Formula, Space group, System, Functional, Remark, Result, experimental value
NaLi2Sb, P63mc, -, LDA, doubtful, total (electronic + ionic) dielectric constant 12.2, -
CdMgZn2O4, Pm, -, r2SCAN, -, calculated electronic band gap 1.24 eV, -
GeSi13, R3m, -, PBE, -, lattice parameter a 3.880 Å; c 66.48 Å, -
B1 lead selenide, -, -, HSE06@PBE, -, calculated electronic band gap 0.76 eV, "band gap = 0.27 eV (powder, diffuse reflectance)"
CuSn4, Ccce, "(110) surface plane, 11.1 Å slab", LDA, -, E_vac − EF 4.46 eV, -
Al2PSb, R3m, -, LDA, -, "calculated direct gap Eg,dir 0.320 eV", -
Fe2Co3Ga, P4/mmm, "(110) surface plane, 8.0 Å slab", PBEsol, -, net magnetization 1.59 μB per atom, -
InSbSeTe2, R3m, "sheet, 2 layers", r2SCAN, doubtful, EA 4.18 eV, -